Simulation summary

Al3P2Sb in P3m1, -2.4% uniaxial strain along [11-20] by mBEEF => volume 23 Å³ per atom
MgP in P-62m by DFT (PBEsol) => volume 18 Å³ per atom
ScAlN2 in P-4m2, at 8 GPa by DFT (PBEsol) => volume 12 Å³ per atom
CsZn2BO3Cl2 in R32 by HSE06 hybrid DFT => volume 23 Å³ per atom
Cd2HgZn3S6 in P3m1 by MACE-MPA-0+D3(BJ) (machine-learned potential) => volume 22 Å³ per atom
Rb2Ca2AsSb in P4mm by r2SCAN+SOC => volume 38 Å³ per atom
Zr3Ti2Ag in P4/mmm by DFT (PBEsol) => volume 19 Å³ per atom
ordered W0.5Mo0.5Se2 in Cm, at 6 GPa by optB88-vdW => volume 19 Å³ per atom
VB3 in R-3m by vdW-DF => volume 9 Å³ per atom
ordered Sn0.125Si0.875 in Pmm2, at 0.5 GPa by PET-OMat-S (machine-learned potential) => volume 22 Å³ per atom
Ta3Cr in P4/mmm, +2% biaxial strain in the (100) plane by DFT-LDA => volume 16 Å³ per atom
Ca2BeN2 in I4/mmm by AM05 => volume 14 Å³ per atom
Ga3N2As in P3m1 by HSE06 hybrid DFT => volume 15 Å³ per atom
PbO2 in Pnnm by r2SCAN meta-GGA => volume 14 Å³ per atom [observed: PbO2 (P42/mnm): volume 13.87 Å³/atom (diffraction)]
AlGe2Sb in I-42d by DFT-LDA => volume 25 Å³ per atom
SnPb5C2 in I-4 by DFT (PBEsol) => volume 27 Å³ per atom